According to DFT-PBEsol, a Pb(Na) center in tetragonal Na2HgSe2 (space group I4/mmm) (sublattice concentration 1/10) has a total spin magnetic moment of the cell of 0.926 μB and a largest local magnetic moment (spin contribution) of 0.091 μB.
According to HSE12s, the (10-10) surface plane of hexagonal Ti2NiAl3 (space group P63/mmc) (thickness t = 8.8 Å) has a net spin moment of 0.49 μB/atom.
At the DFT (LDA) level, the (110) surface of V2In (space group I4/mmm) (8.9 Å film) shows a vacuum work function of 4.75 eV.
At the MACE-MPA-0 (machine-learned potential) level, monoclinic HZn2BO4 (space group P21) shows a ΔEf of -1.85 eV/atom. Measurements on it find a formation enthalpy of -3030 kJ/mol for Zn4B2H2O8 (powder, solution calorimetry in hydrochloric acid).